First-principles data

With DFT (r2SCAN), we obtain for spinel CdAl2O4 in Fd-3m a volume of 10 A^3/atom.
Calculations on IrAsS in R3m with r2SCAN+D4 yield a volume of 18 A^3/atom.
With DFT (r2SCAN), we obtain for rhombohedral Au3BrKRb3 in R-3m a volume of 34 A^3/atom.
With DFT (r2SCAN), we obtain for rhombohedral Al3GaN4 in R3m a volume of 11 A^3/atom.
With DFT-PBEsol, we obtain for Cs3Ag2 in C2/m a volume of 72 A^3/atom.
Calculations on tetragonal AsIrSr in P4/nmm with r2SCAN+rVV10 yield a volume of 24 A^3/atom.
Calculations on orthorhombic Al4Li2Ni in Cmcm with DFT (r2SCAN) yield a volume of 15 A^3/atom.
With DFT (r2SCAN), we obtain for GaAlI4 in Pnna a volume of 42 A^3/atom.
With DFT (r2SCAN), we obtain for orthorhombic CoPd2 in Immm a volume of 14 A^3/atom.
With DFT (r2SCAN), we obtain for NbGaSi in Cmcm a volume of 15 A^3/atom.
Calculations on cubic Bi3Sr in Pm-3m with r2SCAN+rVV10 yield a volume of 32 A^3/atom.
Calculations on Ti3Ta2Ge3 in P63/mcm with DFT (r2SCAN) yield a volume of 17 A^3/atom.
Calculations on tetragonal MoNNb in P4/nmm with DFT (r2SCAN) yield a volume of 12 A^3/atom.
With DFT (r2SCAN), we obtain for tetragonal BCuTe2 in I-42d a volume of 22 A^3/atom.
With DFT (LDA), we obtain for cubic CGaY3 in Pm-3m a volume of 22 A^3/atom.
With DFT (r2SCAN), we obtain for Pt3Pb2S2 in R-3m a volume of 22 A^3/atom.
With revTPSS, we obtain for B2 TaW a volume of 16 A^3/atom.
Calculations on rhombohedral BiGaMg2O6 in R3 with DFT (r2SCAN) yield a volume of 11 A^3/atom.
With r2SCAN+rVV10, we obtain for monoclinic Ga2InRu in P21/c a volume of 19 A^3/atom.
Calculations on monoclinic Ag2HgSSe3Si in Cm with r2SCAN+rVV10 yield a volume of 24 A^3/atom.
Calculations on orthorhombic F2MoO2 in Cmcm with DFT (r2SCAN) yield a volume of 13 A^3/atom.
Calculations on triclinic Ca7F8S16Sb8Sr in P1 with r2SCAN+rVV10 yield a volume of 21 A^3/atom.
Calculations on Na6MgBr8 in Fm-3m with DFT (r2SCAN) yield a volume of 27 A^3/atom.
As measured, Mn3P (I-4) has a volume of 12.13 Å³/atom (diffraction). Calculations on tetragonal Mn3P in I4mm with DFT (r2SCAN) yield a volume of 13 A^3/atom.
With rev-vdW-DF2, we obtain for rhombohedral FLi3O2 in R-3c a volume of 8 A^3/atom.
With DFT (r2SCAN), we obtain for orthorhombic CPrRe2Si in Cmcm a volume of 16 A^3/atom.
With DFT (r2SCAN), we obtain for cubic GaHfRu2 in Fm-3m a volume of 15 A^3/atom.
Calculations on rhombohedral BiInNi2Th2 in R3m with DFT (r2SCAN) yield a volume of 24 A^3/atom.
Calculations on rhombohedral P2Rb4Zn in R-3m with r2SCAN+rVV10 yield a volume of 37 A^3/atom.
With DFT (r2SCAN), we obtain for rhombohedral BeO8Si2Zn3 in R3 a volume of 11 A^3/atom.
Calculations on Dy2V2O7 in Fd-3m with r2SCAN+U yield a volume of 11 A^3/atom.
In experiments on Ru (P63/mmc), the volume is 13.55 Å³/atom (diffraction). With DFT (r2SCAN), we obtain for hcp Ru in P63/mmc a volume of 13 A^3/atom.